DFT results

| compound | symmetry | observed | functional | remark | result |
|---|---|---|---|---|---|
| CsLiCl2 | P4/nmm | - | r2SCAN0 | - | formation energy -2.20 eV per atom |
| Ba3Fe2O7 | Cmcm | - | r2SCAN+U | the magnetic order is undecided | site magnetic moment (max.) 3.62 Bohr magnetons; saturation magnetization 0.56 T; Fermi-level spin polarization magnitude 100 %; energy of the lowest non-ferromagnetic order relative to the ferromagnetic state 0.0 meV per magnetic atom |
| 2H-niobium disulfide | P6_3/mmc | band gap 0 eV (2H, a metal, no gap) | hybrid DFT (HSE06) | - | computed electronic band gap 0.00 eV |
| 6H-Ba3Fe2TeO9 | - | - | r2SCAN+U | - | noncollinear stabilization energy relative to the most stable collinear configuration 0.0 meV per magnetic atom; non-collinear energy gain ΔE at fixed cell and atomic positions 0.0 meV per magnetic atom; energy gain of noncoplanar order over the lowest coplanar or collinear state 0.0 meV per magnetic atom; stabilization energy of the most stable spin configuration found, collinear or not, relative to the trial's own configuration 0.0 meV per magnetic atom; net magnetisation per magnetic atom with non-collinear spins allowed 0.00 Bohr magnetons; magnetisation with non-collinear order allowed 0.00 T |
| CaMn2P2 | P-3m1 | - | HSE06+D3 | - | computed electronic band gap 0.87 eV |
| RuVF8 | P-1 | - | r2SCAN+U | - | site magnetic moment (max.) 1.05 Bohr magnetons; saturation magnetization 0.00 T; energy of the lowest non-ferromagnetic order relative to the ferromagnetic state -5 meV per magnetic atom |
| neptunium monoselenide | Fm-3m | - | DFT-PBEsol | - | energy to promote an f electron to empty band states (Hubbard-I limit) 1.7 eV |
| Na5AuBi2 | I4/mcm | - | r2SCAN+rVV10 | - | formation energy -0.29 eV per atom |
| Hf5Ni2Bi | I4/mcm | - | DFT (r2SCAN) | - | net magnetic moment μ 0.13 Bohr magnetons per atom |
| chromium antimony triselenide | Pnma | - | hybrid DFT (HSE06) | - | computed minimum direct band gap 1.53 eV |
| Nb3Ni5Sb5 | I-4m2 | - | DFT-PBE | - | formation energy -0.19 eV per atom |
| Rb3V3O8 | P-3m1 | - | DFT (r2SCAN) | - | mass density 4.06 g cm⁻³; signed distance to the hull of all other phases (positive above) 2 meV per atom; cohesion energy 5.31 eV per atom |
| Fe13Pt3 | Pm-3m | - | DFT (r2SCAN) | - | mass density 10.74 g cm⁻³; signed distance to the hull of all other phases (positive above) 9 meV per atom; cohesion energy 5.02 eV per atom; density of states at the Fermi level 0.46 per eV per atom |
| potassium pyrovanadate | C2/m | - | r2SCAN+U | - | volume per atom 17.4 Å^3/atom |
| NaCuZnS2 | P2_1/m | - | HSEsol | - | computed electronic band gap 1.77 eV |
| Ti2Fe2Co2InSn | R-3m | - | DFT (r2SCAN) | - | volume per atom 14.2 Å^3/atom |
| KBBF | R-3c | volume 11.75 Å³/atom (291 K, diffraction) | r2SCAN+rVV10 | - | volume per atom 11.2 Å^3/atom |
| Li2PbO2 | Imm2 | - | HSE06+D3 | - | formation energy -1.56 eV per atom |
| ZrAsTe | Immm | - | r2SCAN+rVV10 | - | volume per atom 23.7 Å^3/atom |
| Na3Fe4O8 | C2 | - | DFT (r2SCAN) | - | formation energy -1.66 eV per atom |
| lithium iodide | C2/c | LiI (NaCl structure, Fm-3m): shear modulus 10.89 GPa (polycrystal, 298 K, Voigt-Reuss-Hill average of single-crystal constants, from single-crystal elastic constants), Young's modulus 27.45 GPa (polycrystal, 298 K, Voigt-Reuss-Hill average of single-crystal constants, from single-crystal elastic constants) | DFT-PBE | - | G 2 GPa; modulus of elasticity 6 GPa |
| LuScBe2Ga2 | P-6m2 | - | DFT (r2SCAN) | - | volume per atom 16.1 Å^3/atom |
| CsPb2GaO6 | C2/m | - | r2SCAN+rVV10 | - | G 22 GPa; modulus of elasticity 57 GPa |
| MnSbF8 | P2_1 | - | r2SCAN+U+rVV10 | - | volume per atom 14.7 Å^3/atom |
| Cs2LiRuO4 | Cmc21 | - | DFT (r2SCAN) | - | volume per atom 19.5 Å^3/atom |
| alpha-Ga-type boron | - | B (R-3m): volume 7.84 Å³/atom (297 K, diffraction) | DFT-PBE | - | volume per atom 6.4 Å^3/atom |
| U2Ni3B | P63/mmc | - | DFT (r2SCAN) | - | mass density 13.79 g cm⁻³; signed distance to the hull of all other phases (positive above) 142 meV per atom; cohesion energy 5.39 eV per atom; density of states at the Fermi level 0.92 per eV per atom |
| Ni2PtZn5 | I4/mmm | - | DFT (r2SCAN) | - | mass density 10.38 g cm⁻³; signed distance to the hull of all other phases (positive above) 13 meV per atom; cohesion energy 3.13 eV per atom; density of states at the Fermi level 0.32 per eV per atom |
| ordered Cs1.5Li1.5Sb0.5As0.5 | R3m | - | DFT (r2SCAN) | - | formation energy -0.63 eV per atom |
| niobium tetrabromide | Cc | - | hybrid DFT (HSE06) | - | computed electronic band gap 1.24 eV |
| cadmium dolomite (Mg0.5Cd0.5CO3) | - | - | hybrid DFT (HSE06) | - | computed electronic band gap 5.69 eV |
| RbLiMnO2 | Amm2 | - | spin-polarised G0W0@HSE06 (with PBEsol+U's spin-orbit coupling added) | - | conduction band edge spin splitting (HSE06+G0W0 with SOC) 0.00 eV; G0W0(HSE06) quasiparticle gap including SOC 2.78 eV; HSE06+G0W0+SOC energy of the lowest empty d level relative to the conduction band minimum 2.01 eV |